First-principles data

According to r²SCAN, cubic ZnSe has a heat of formation of -0.85 eV atom⁻¹. As measured, it has a formation enthalpy of -160 kJ/mol (298 K, thermochemical tables).

According to r²SCAN, Cu2SiTeSe2 (Imm2) has a heat of formation of -0.28 eV atom⁻¹.

At the r²SCAN level, Na2C2O4 (P2_1/c) shows a heat of formation of -1.65 eV atom⁻¹. In experiments on it, the formation enthalpy is -1323 kJ/mol (powder, 298.15 K, solution calorimetry).

According to r²SCAN0, Na2O2 (P-62m) has a heat of formation of -1.17 eV atom⁻¹. Measurements on it find a formation enthalpy of -510.9 kJ/mol (298 K).

According to r²SCAN, Sc5S7 (C2/m) has a heat of formation of -2.16 eV atom⁻¹.

According to r²SCAN, InNa3O3 (P2_1/c) has a heat of formation of -1.62 eV atom⁻¹.

According to HSE06, SnGa2O4 (Ama2) has a heat of formation of -1.71 eV atom⁻¹.

At the r²SCAN level, Cd2Pd6H (Fm-3m) shows a heat of formation of -0.29 eV atom⁻¹.

According to r²SCAN+rVV10, ordered InSb0.25As0.75 (P-43m) has a heat of formation of -0.30 eV atom⁻¹.

At the r²SCAN+rVV10 level, ScBiO4 (I4_1md) shows a heat of formation of -2.18 eV atom⁻¹.

At the r²SCAN level, Al6Pd5 (P-3m1) shows a heat of formation of -0.84 eV atom⁻¹.

According to HSE06, YLa3O6 (R-3) has a heat of formation of -3.58 eV atom⁻¹.

At the r²SCAN+U level, FeAs2O6 (P-31m) shows a heat of formation of -1.50 eV atom⁻¹.

According to r²SCAN+rVV10, Sc3Te3Se (I4132) has a heat of formation of -1.55 eV atom⁻¹.

At the optB86b-vdW level, TiW7 (R-3m) shows a heat of formation of -0.07 eV atom⁻¹.

At the r²SCAN level, Au13Cu3 (Amm2) shows a heat of formation of -0.01 eV atom⁻¹.

According to PBEsol, TaHfN (P4/nmm) has a heat of formation of -1.22 eV atom⁻¹.

At the r²SCAN level, Ir3Ba4C5 (C2/m) shows a heat of formation of -0.19 eV atom⁻¹.

According to r²SCAN+U, MnCrTiP3O12 (R3c) has a heat of formation of -2.63 eV atom⁻¹.

At the r²SCAN+rVV10 level, tetragonal InTlSe2 shows a heat of formation of -0.67 eV atom⁻¹.

According to r²SCAN+rVV10, Mg3ZnTe4 (P-43m) has a heat of formation of -0.89 eV atom⁻¹.

According to HSE06+D3, RhSbS (P213) has a heat of formation of -0.87 eV atom⁻¹.

At the r²SCAN level, Ru2Y2O7 (Fd-3m) shows a heat of formation of -2.46 eV atom⁻¹.

According to r²SCAN, Ga2HgO4 (Fd-3m) has a heat of formation of -1.56 eV atom⁻¹.